Simulation summary

## monoclinic Sn$_{2}$GeSi$_{4}$C$_{3}$ (Cm)
LDA results
computed band gap: 0.0 eV

## rhombohedral KHS (R3m), (11$\bar{2}$0) surface, slab thickness = 4.9 Å
HSE results
computed band gap: 4.1 eV

## Cu2InAlS2Se2 (C2)
vdW-DF3-opt2 results
computed band gap: 0.5 eV

## orthorhombic Ir$_{6}$Zn$_{5}$Ge (Cmmm), (010) surface, slab thickness = 19.1 Å
HSE results
computed band gap: 0.0 eV

## rhombohedral Hf$_{3}$S$_{2}$SeTe$_{3}$ (R3), two-dimensional (2D) nanosheet, 4L
HSEsol results
computed band gap: 0.3 eV

## La6Sn3O2 (I4/mmm), (101) surface, 14.3 Å film
HSE results
computed band gap: 0.0 eV

## orthorhombic TiRu$_{3}$P$_{2}$ (Pmc2$_{1}$), (110) surface, slab thickness = 9.8 Å
r²SCAN results
computed band gap: 0.0 eV

## tetragonal Ag$_{2}$Cu$_{7}$ (I4/mmm)
SOGGA results
computed band gap: 0.0 eV

## Cs2InCrI6 (Fm-3m)
HISS results
remark: not the ground state
computed band gap: 1.2 eV

## rhombohedral Ta$_{2}$NbAg$_{6}$ (R$\bar{3}$m)
PBEsol+DMFT results
computed band gap: 0.0 eV

## monoclinic BaMoO$_{4}$ (P2$_{1}$/m), (001) surface, slab thickness = 22.4 Å
GGA-PBEsol results
computed band gap: 4.0 eV
experimental value: BaMoO4 (I41/a): optical gap 4.43 eV (at an unstated temperature, by optical absorption, on a single crystal)

## tetragonal Rh$_{2}$Co$_{3}$ (I4/mmm), (101) surface, slab thickness = 10.3 Å
r²SCAN results
computed band gap: 0.0 eV

## rhombohedral TiSnPtS$_{6}$ (R3), two-dimensional (2D) nanosheet, 4L
rVV10 results
computed band gap: 0.5 eV

## NaCl-type TmAs
BEEF-vdW results
computed band gap: 0.0 eV

## monoclinic Mg$_{2}$TaN$_{3}$ (C2/m)
HSE results
computed band gap: 2.1 eV

## tetragonal Pt$_{2}$Ni (I4/mmm), (100) surface, slab thickness = 5.4 Å
GGA-PBEsol results
computed band gap: 0.0 eV